{"compound": "TaSiC2", "space_group": "R3m", "system": "(11-20) surface, 9.6 Å thick", "method": "PBE", "⟨dNN⟩ [Å]": 1.916, "distance between the top and bottom atomic planes of the slab [Å]": 8.212, "closest atom–atom distance [Å]": 1.810}
{"compound": "La3YAl4O12", "space_group": "Im-3m", "method": "SevenNet-0 (machine-learned potential)", "volume per atom [Å³/atom]": 10.9}
{"compound": "ordered PbSe0.5Te0.5", "space_group": "R-3m", "system": "(11-20) surface, 4.5 Å thick", "method": "r2SCAN", "electron affinity [eV]": 3.40}
{"compound": "ZrSnS4", "space_group": "P3m1", "method": "r²SCAN+D3(BJ)", "cell length a [Å]": 3.665, "c lattice constant [Å]": 11.85}
{"compound": "cadmium dichloride", "space_group": "R-3m", "system": "ultrathin sheet, 3L", "method": "PBE0@PBE", "theoretical Eg (direct) [eV]": 5.718, "experimental value": "bulk CdCl2 (R-3m): band gap = 6.4 eV (single crystal, near-normal-incidence reflectance)"}
{"compound": "tetragonal moly disilicide", "system": "(001) surface, 15.6 Å thick", "method": "PBE", "N(E) within ~0.2 eV of EF [states/eV per atom]": 0.227}
{"compound": "MnPd4Zn", "space_group": "P21/m", "method": "PBE", "remark": "not the ground state", "closest atom–atom distance [Å]": 2.600}
{"compound": "TiSe", "space_group": "Pnma", "system": "(001) surface, 9.4 Å film", "method": "PW91", "electron work function [eV]": 4.00}
{"compound": "InGa2Al2Sb5", "space_group": "Cm", "system": "neutral Sb vacancy (next to 1 Al and 3 In), 30-atom cell", "method": "PBE", "mean outward NN displacement Δr around the defect [Å]": -0.405, "greatest distance moved by any host atom [Å]": 0.605}
{"compound": "B20 PtAl", "space_group": "P213", "method": "r2SCAN", "remark": "doubtful", "N(E) within ~0.4 eV of EF [states/eV per atom]": 0.163}
{"compound": "CoCuAl3", "space_group": "P3m1", "system": "(11-20) surface, 4.0 Å thick", "method": "optB86b-vdW", "remark": "doubtful: it includes the strain energy of another functional's geometry", "E_surf [J/m²]": 1.78}
{"compound": "wolframite indium orthoniobate", "system": "(001) surface, 10.3 Å thick", "method": "PBEsol", "electron affinity [eV]": 4.16}
{"compound": "CoNi3Si8", "space_group": "Pmmm", "system": "Cu substituting for Ni (site 1 of 2), 1 in 6", "method": "MS2", "N(E) within ~0.4 eV of EF [states/eV per atom]": 0.225}
{"compound": "RuGeS", "space_group": "Pmn21", "system": "(100) surface, 7.4 Å film", "method": "PBE0@PBE", "IP [eV]": 4.87}
{"compound": "molybdenum(IV) selenide", "system": "selenium-site phosphorus in a sheet, with 7.14% phosphorus", "method": "PBEsol", "separation of the outermost nuclei along the surface normal [Å]": 3.358, "average distance from the dopant site to its 3 nearest neighbors [Å]": 2.367, "change in the in-plane area per atom [%]": 0.316}
{"compound": "lutetium monobismuthide", "system": "(001)-cut slab, roughly 12 angstroms thick", "method": "PBEsol", "electron work function [eV]": 4.17}
{"compound": "ZrSe3", "space_group": "P21/m", "system": "sheet, 2 layers", "method": "LDA", "electron affinity [eV]": 5.13}
{"compound": "B2 ScAg", "space_group": "Pm-3m", "system": "(110) surface, 14.4 Å thick", "method": "PBEsol", "⟨dNN⟩ [Å]": 2.852, "distance between the top and bottom atomic planes of the slab [Å]": 12.01, "closest atom–atom distance [Å]": 2.809}
{"compound": "Ge2SiN4", "space_group": "Cc", "system": "neutral germanium vacancy defect (site 1 of 2), 28 atoms/cell", "method": "PBEsol", "theoretical maximum bandgap in the neighbourhood of the Fermi energy [eV]": 1.921, "theoretical HOMO-LUMO gap [eV]": 0.000}
{"compound": "hexagonal PtSn", "system": "platinum-site silver, with 12.5% silver", "method": "PBE", "N(E) within ~0.4 eV of EF [states/eV per atom]": 0.420}
{"compound": "Be3LaYAs4", "space_group": "P-6m2", "method": "PBEsol", "mass density [g/cm^3]": 4.567, "⟨dNN⟩ [Å]": 2.349, "cell length a [Å]": 7.562, "c lattice constant [Å]": 4.071, "mean La–neighbor distance (6 nearest neighbors) [Å]": 3.032, "mean Y–neighbor distance (6 nearest neighbors) [Å]": 2.938}
{"compound": "FeSi-type RuSi", "space_group": "P213", "method": "PBEsol", "cell length a [Å]": 4.690, "mass density [g/cm^3]": 8.316, "⟨dNN⟩ [Å]": 2.380, "closest atom–atom distance [Å]": 2.380, "experimental value": "a = 4.701 Å (powder), density = 8.25 g/cm³ (FeSi type)"}
{"compound": "CoCu", "space_group": "P63/mmc", "system": "(10-10) surface, 8.5 Å thick", "method": "PBEsol", "net magnetization [Bohr magnetons per atom]": 0.80}
{"compound": "HgAlInTe4", "space_group": "C2", "method": "MACE-MPA-0+D3(BJ) (machine-learned potential)", "ΔE_mix vs. I-4 HgAl2Te4 and I-4 HgIn2Te4 [meV/atom]": -6.947}
{"compound": "Ti3MoSi2C6", "space_group": "C2", "method": "r2SCAN", "heat of formation [eV per atom]": -0.07}
{"compound": "ordered Hg0.5Zn0.5S0.75Se0.25", "space_group": "P3m1", "method": "r2SCAN", "theoretical HOMO-LUMO gap [eV]": 0.090}
{"compound": "rock salt vanadium(IV) carbide", "system": "vanadium-site molybdenum, substituted fraction x = 1/16", "method": "r2SCAN", "N(E) within ~0.4 eV of EF [states/eV per atom]": 0.539}
{"compound": "ordered In0.5Al0.5BSb2", "space_group": "Cm", "system": "(010) surface, 8.1 Å thick", "method": "PBEsol", "theoretical band gap [eV]": 0.31}
{"compound": "ordered Mg0.75Zn0.25O", "space_group": "Pm-3m", "method": "r2SCAN", "mass density [g/cm^3]": 4.461, "⟨dNN⟩ [Å]": 2.111, "cell length a [Å]": 4.223, "mean Zn–neighbor distance (6 nearest neighbors) [Å]": 2.111, "mean Mg–neighbor distance (6 nearest neighbors) [Å]": 2.111}
{"compound": "Hg3S2Te", "space_group": "P3m1", "system": "neutral antisite sulfur on the tellurium sublattice, pure-element reservoirs, 24-atom supercell", "method": "r2SCAN", "remark": "doubtful: it includes the strain energy of another functional's geometry", "E_f [eV]": -0.30}
{"compound": "Al2GaP3", "space_group": "P3m1", "method": "PBE", "cell length a [Å]": 3.895, "c lattice constant [Å]": 9.528}
{"compound": "Ta2TiC3", "space_group": "P-3m1", "system": "B substituting for C (next to 3 Ta and 3 Ti), 1 in 12", "method": "PBEsol", "cell length a [Å]": 3.119, "c lattice constant [Å]": 7.614, "average distance from the dopant site to its 6 nearest neighbors [Å]": 2.217, "relative change in volume per atom [%]": 0.753}